Calculated properties

With r²SCAN, we obtain for Ir2O3 (R-3c) a heat of formation of -0.49 eV atom⁻¹.
With r²SCAN+U, we obtain for 4H-BaMnO3 (P63/mmc) a net magnetic moment μ of 0.00 Bohr magnetons per atom.
Calculations on SiBr<sub>2</sub>Cl<sub>2</sub> (C2/c) with rev-vdW-DF2 yield a net magnetic moment μ of 0.00 Bohr magnetons per atom.
With r²SCAN, we obtain for a (310)-oriented surface of Cd<sub>2</sub>Ge<sub>2</sub>As<sub>3</sub>N (C2) a surface energy per unit area of 0.63 J/m².
Calculations on GeSb<sub>3</sub>Se<sub>6</sub> (R3) with optB86b-vdW yield a computed E<sub>gap</sub> of 0.00 eV.
Calculations on ordered Mg<sub>0.25</sub>Cd<sub>0.75</sub>S (P-43m) with r²SCAN yield a volume per atom of 24.7 Å^3/atom.
With r²SCAN+rVV10, we obtain for BiSeI (Pnma) a net magnetic moment μ of 0.00 Bohr magnetons per atom.
In the lab, Ca5Si2N6 (C2/m) shows a volume of 14.34 Å³/atom (293 K, diffraction). With r²SCANh, we obtain for Ca<sub>5</sub>Si<sub>2</sub>N<sub>6</sub> (C2/c) a volume per atom of 14.1 Å^3/atom.
With r²SCAN+U+rVV10, we obtain for AgCoPO<sub>4</sub> (Pnma) a heat of formation of -1.70 eV atom⁻¹.
With r²SCAN, we obtain for Fe<sub>6</sub>Co (R-3m) a mass density of 8.10 g/cm^3, an energy above the convex hull of competing phases of 8 meV atom⁻¹, a cohesion energy of 4.74 eV atom⁻¹ and a total DOS at the Fermi energy of 0.60 per eV per atom.
Calculations on ordered In<sub>0.125</sub>Ga<sub>0.875</sub>N (Cm) with r²SCAN yield a G of 102 GPa and a Young's modulus of elasticity of 260 GPa.
With r²SCAN, we obtain for a (210)-oriented surface of MoIrSi (Pnma) a surface energy per unit area of 2.37 J/m².